First-principles data

r²SCAN predicts that MnAs₃ in Im3̄, #204 has a ρ_calc of 5.61 g/cm^3, an E_compound − E_competing phases of 61 meV atom⁻¹, a cohesive energy of 3.12 eV/atom and a N(EF) of 0.40 per eV per atom.
PBE predicts that Cs4MgBiP in R3m has a heat of formation of -0.35 eV/atom.
r²SCAN predicts that HfV2H5 in R3 has a heat of formation of -0.31 eV/atom.
PBE predicts that KCoF₃ in P4/mmm, #123 has an average volume per atom of 13.8 A^3/atom. As measured, KCoF3 (Pm-3m) has a volume of 13.49 Å³/atom (diffraction).